Calculated properties

With GFN1-xTB (tight binding), we obtain for WMo<sub>3</sub>S<sub>8</sub> [No. 25] ((001) biaxial strain, ε = +0.8%) (remark: doubtful: it relaxed to a cell whose proportions differ from the given one's by over 8%) a calculated lowest direct bandgap of 1.204 eV. Calculations on SnO2 [R32] with DFT-LDA yield a calculated lowest direct bandgap of 2.328 eV. In the lab, SnO2 (P42/mnm) shows a band gap of 3.6 eV (bulk). With HSE06 hybrid DFT, we obtain for alpha-CsPbI<sub>3</sub> a calculated lowest direct bandgap of 1.873 eV. Calculations on Ga<sub>2</sub>AlP<sub>3</sub> [No. 156] with HSE06@PBE yield a calculated lowest direct bandgap of 2.838 eV. Calculations on a two-dimensional crystal of PbSe (in the SnSe lattice) with HSE03 yield a calculated lowest direct bandgap of 1.377 eV. With HSEsol, we obtain for InScO<sub>3</sub> [No. 155] a calculated lowest direct bandgap of 4.644 eV. Calculations on tetragonal perovskite KNbO<sub>3</sub> with DFT (PBE) yield a calculated lowest direct bandgap of 2.458 eV. Calculations on HfGeO4 [R-3m] with revTPSS yield a calculated lowest direct bandgap of 2.142 eV. With HSEsol, we obtain for geikielite (MgTiO<sub>3</sub>) a calculated lowest direct bandgap of 5.175 eV. Measurements on it find a band gap of 3.7 eV (geikielite). With GW (G₀W₀@LDA), we obtain for cubic GaP a calculated lowest direct bandgap of 2.616 eV. When it is measured, the smallest direct gap is 2.77 eV (E0 transition). Calculations on CaCO3 [Ama2] (+2% biaxial strain in the (001) plane) with RPBE yield a calculated lowest direct bandgap of 4.989 eV. Calculations on Sr2H2ClBr [P4mm] with HSE06@PBE yield a calculated lowest direct bandgap of 5.053 eV. With HSE03, we obtain for a two-dimensional crystal of SnSe (isotropic in-plane strain of +1%) (remark: doubtful: the k-points may have missed a band edge, or a crossing of bands) a calculated lowest direct bandgap of 1.165 eV. Calculations on ZrTiO<sub>4</sub> [No. 119] (in the HfZrO<sub>4</sub> lattice) with HSE06 hybrid DFT yield a calculated lowest direct bandgap of 3.781 eV. When unstrained ZrTiO4 (alloy, Pbcn) is measured, the band gap is 3.65 eV (diffuse reflectance at room temperature). With HSE03, we obtain for LuSc2F9 [Cmmm] a calculated lowest direct bandgap of 8.623 eV. With HSE06@PBE, we obtain for NaLaPb2O6 [I-42m] a calculated lowest direct bandgap of 0.592 eV. Calculations on RuAsP [No. 31] (-2.25% strain applied along the [001] axis) with HSE06 hybrid DFT yield a calculated lowest direct bandgap of 1.431 eV. Calculations on Rb<sub>2</sub>PbGeO<sub>4</sub> [No. 5] (in the Cs<sub>2</sub>PbGeO<sub>4</sub> lattice) with r2SCAN meta-GGA yield a calculated lowest direct bandgap of 3.026 eV. Calculations on CsSrCl<sub>3</sub> [No. 1] with HSE06@PBE yield a calculated lowest direct bandgap of 6.456 eV. With optB86b-vdW, we obtain for cubic SrZrO<sub>3</sub> a calculated lowest direct bandgap of 3.650 eV. With PBE+D3(BJ), we obtain for InTe [R3m] a calculated lowest direct bandgap of 0.251 eV. Experimentally, InTe (I4/mcm) has a band gap of 0.22 eV (polycrystal, optical absorption). Calculations on monoclinic HfO2 [P21/c] (at 2.5 GPa) with HSE06@PBE yield a calculated lowest direct bandgap of 5.983 eV. In the lab, HfO2 (monoclinic, P21/c) at ambient pressure shows a smallest direct gap of 5.61 eV (powder, 300 K, diffuse reflectance). Calculations on In<sub>6</sub>P<sub>5</sub>As [No. 8] (-1% strain applied along the [001] axis) with HSE06@PBE yield a calculated lowest direct bandgap of 1.175 eV. Calculations on Th2CeO6 [Immm] (+1.6% uniaxial strain along [001], other dimensions held) with r2SCANh yield a calculated lowest direct bandgap of 2.974 eV.